Calculated properties

[HSE06@PBE] cadmium(II) sulfide (#186), at p = 1 GPa: calculated band gap = 2.0 eV [lab value: CdS (sphalerite, F-43m) at ambient pressure: band gap = 2.42 eV (298 K)]
[GW (G0W0@PBE)] wurtzite Si0.5Ge0.5 (#186): calculated band gap = 0.9 eV [lab value: Si0.5Ge0.5 (alloy, amorphous): optical gap = 1.45 eV (film, hydrogenated a-Si,Ge:H, about 50 at.% Ge, glow discharge, Tauc plot)]
[PBEsol] thallium cerium fluoride (Tl3CeF6) (#225), at p = 1.5 GPa: calculated band gap = 0.0 eV
[rSCAN] SrAl2ZrO6 (P4/mmm): calculated band gap = 2.1 eV
[HSE03] MoNBr (#65), at p = 6 GPa: calculated band gap = 0.0 eV
[PBEsol] germanium monophosphide, nanosheet: calculated band gap = 1.6 eV
[LDA] cadmium mercury zinc sulfide (Cd3HgZn2S6) (#8): calculated band gap = 0.7 eV
[GW (G0W0@PBE)] Ca2ZrTiO6 (P4mm): calculated band gap = 4.2 eV
[HSE06@PBE] TlI (F-43m): calculated band gap = 3.2 eV [lab value: TlI (Cmcm): band gap = 2.79 eV]
[r2SCAN] ordered Zr0.25Ti0.75O2 (#8), at p = 5 GPa: calculated band gap = 3.3 eV
[PBE] BaSrO2 (P4/mmm), at 12 GPa: calculated band gap = 1.8 eV
[PBE] tungsten cobalt nickel silicide (WCoNi2Si8) (#99): calculated band gap = 0.0 eV
[HSEsol] sulvanite copper niobium sulfide (#215), uniaxial strain ∥ [001]: +2%: calculated band gap = 2.6 eV
[LDA] TiCoGe (P-62m): calculated band gap = 0.0 eV
[PBE0] caesium hexafluorotitanate (#164), (0001) plane strained biaxially by +1.5%: calculated band gap = 8.0 eV
[GLLB-SC] Ge2SiN4 (#9): calculated band gap = 4.2 eV
[PBEsol] BiGe2SbS5, sheet, +1.5% biaxial strain in its plane: calculated band gap = 0.4 eV
[HSE06@PBE] indium monochloride, nanosheet: calculated band gap = 3.5 eV
[HSE06@PBE] Sr2TeO5 (#15): calculated band gap = 4.2 eV
[PBE] lithium copper manganese sulfide (LiCuMn4S8) (#216), constrained to the LiCuTi4S8 lattice: calculated band gap = 0.0 eV
[PBEsol] B7N6P (#119), (001) plane strained biaxially by +1.5%: calculated band gap = 0.3 eV
[B3LYP] AgCd2CCl (#123): calculated band gap = 1.9 eV
[PBEsol+D3] hexagonal zinc(II) selenide, (10-10) plane strained biaxially by -2.4%: calculated band gap = 1.6 eV [lab value: unstrained ZnSe (wurtzite, P63mc): band gap = 2.8 eV (300 K, direct)]
[LDA] GeBi3SbS7 (#156), under biaxial strain of -3% in the (0001) plane, other dimensions fixed (remark: doubtful: the gap is so narrow that the bands may be crossed or inverted): calculated band gap = 0.1 eV
[r2SCAN] ordered AlP0.25As0.75 (#25), (001) plane strained biaxially by +1.5%: calculated band gap = 1.6 eV
[HSE06@PBE] ordered Al0.75In0.25N (#221), at p = 9 GPa: calculated band gap = 3.5 eV
[PBEsol] niobium tungsten silicide (NbW3Si4) (#25), constrained to the ZrW3Si4 lattice: calculated band gap = 0.0 eV
[LDA] boron monoarsenide (#194), (0001) plane strained biaxially by +0.5%: calculated band gap = 0.0 eV [lab value: unstrained BAs (zincblende, F-43m): band gap = 1.82 eV]
[GW (G0W0@PBE)] fluorite CdF2 (Fm-3m): calculated band gap = 5.1 eV [lab value: band gap = 8.0 eV (approximate)]
[vdW-DF-cx] platinum nickel germanide (PtNi3Ge4) (#6), (001) plane strained biaxially by +4.5%: calculated band gap = 0.0 eV
[PBEsol] palladium nickel silicide (PdNi3Si4) (#6), uniaxial strain ∥ [001]: -1%: calculated band gap = 0.0 eV
[PBEsol] titania (#154): calculated band gap = 3.3 eV [lab value: TiO2 (anatase, I41/amd): band gap = 3.2 eV]